Computed values

WC predicts that MgFeSn (P4/nmm, No. 129) (up-up-down-down magnetic structure) has a calculated bandgap of 0.00 eV.
MS0 predicts that Pt7Al (Fm-3m, No. 225) (external pressure of 2 GPa) has a calculated bandgap of 0.00 eV.
HSE06+D3 gives HgN3 (mercurous azide) (P21/c, No. 14) (external pressure of 0.5 GPa) a calculated bandgap of 3.38 eV.
HSE06 hybrid DFT predicts that ordered Ta1.5Nb0.5O3 (P-1, No. 2) has a calculated bandgap of 0.89 eV.
DD-r²SCANH predicts that MgScAlHfO6 (R3, No. 146) (lattice parameters set to MgAlGaHfO6 values) has a calculated bandgap of 7.60 eV.
DFT (PBEsol) predicts that ordered Cd0.8Hg0.2O (I4/m, No. 87) has a calculated bandgap of 0.00 eV.
r2SCAN meta-GGA predicts that Au2GaSn2 (Cmc21, No. 36) (ε_[010] = +1.2%, uniaxial) has a calculated bandgap of 0.00 eV.
HSE06 hybrid DFT predicts that Ca2LaPO6 (P21/c, No. 14) has a calculated bandgap of 5.38 eV.
HSE06 hybrid DFT predicts that MgCoPb (P4/nmm, No. 129) has a calculated bandgap of 0.00 eV.
DFT (PBEsol) gives Ba4CuAuSb2 (P4/mmm) (on the lattice of Ba4CuAuAs2) a calculated bandgap of 0.23 eV.
r²SCAN0 predicts that AlSBr (R3m, No. 160) has a calculated bandgap of 4.61 eV.
HSE06 hybrid DFT gives MgRhCuZn (Pmmm, No. 47) a calculated bandgap of 0.00 eV.
HSE06 hybrid DFT predicts that Zn2CuGaSe4 (Pmm2) has a calculated bandgap of 0.72 eV.
When LiTaO3 (R3c) is measured, the band gap is 4.8 eV. rev-vdW-DF2 predicts that LiTaO3 (lithium tantalate) (Pnma, No. 62) has a calculated bandgap of 2.58 eV.
r2SCAN meta-GGA gives Pb2HgS2Cl2 (C2/m, No. 12) (+2% (001) biaxial strain) a calculated bandgap of 2.37 eV.
r2SCAN meta-GGA gives CeZnCd (P-62m) a calculated bandgap of 0.00 eV.
ωB97X predicts that IAtCl2 (P-1, No. 2) (external pressure of 1 GPa) has a calculated bandgap of 5.31 eV.
vdW-DF-cx predicts that V2PdSi2 (P4/mbm, No. 127) (-2.25% (001) biaxial strain) has a calculated bandgap of 0.00 eV.
r²SCAN0 predicts that GaIn5As3Sb3 (Pmm2, No. 25) (ε_[100] = +3.6%, uniaxial) (remark: doubtful) has a calculated bandgap of 0.87 eV.
Experiment gives AgCNS (C2/c) a band gap of 3.4 eV (powder, nanostructure, diffuse reflectance). HSE06 hybrid DFT predicts that monoclinic AgCNS (-1% (100) biaxial strain) has a calculated bandgap of 3.50 eV.
r2SCAN meta-GGA predicts that Zn5HgSe3Te3 (P3m1, No. 156) (shear strain of +6.75% between the [11-20] and [1-100] directions) has a calculated bandgap of 0.54 eV.
HSE06 hybrid DFT predicts that Ag4Au4Al (Cm, No. 8) (-1% (001) biaxial strain) has a calculated bandgap of 0.00 eV.
PBEsol0 gives CdZn5Se2Te4 (P3m1, No. 156) a calculated bandgap of 1.76 eV.
DFT (PBEsol) predicts that Ag2ZnGeSe3Te (Ama2) has a calculated bandgap of 0.00 eV.
PBEsol+DMFT gives Cr3AgSe8 (C2/m, No. 12) a calculated bandgap of 0.00 eV.
DFT (PBEsol) predicts that As3Cl14Br (I4/m, No. 87) has a calculated bandgap of 0.77 eV.
HSE06 hybrid DFT gives ordered TiSe1.5Te0.5 (P-6m2, No. 187) a calculated bandgap of 0.00 eV.
GW (G0W0 from r²SCAN) predicts that TlZnI3 (C2/m, No. 12) has a calculated bandgap of 4.44 eV.
rev-vdW-DF2 predicts that Sn4BiAs2 (P1, No. 1) has a calculated bandgap of 0.00 eV.
DFT (PBEsol) gives Mn3Fe3Pt2Ni2 (P4mm) (at 6 GPa) a calculated bandgap of 0.00 eV.
r²SCAN+D3(BJ) predicts that CI2Se4 (Pna21, No. 33) (lattice parameters set to CBr2Se4 values) (remark: doubtful: it relaxed to a cell whose proportions differ from the given one's by over 8%) has a calculated bandgap of 1.53 eV.
DD-RSH-CAM gives LiAg2Cl3 (Cmcm, No. 63) a calculated bandgap of 3.95 eV.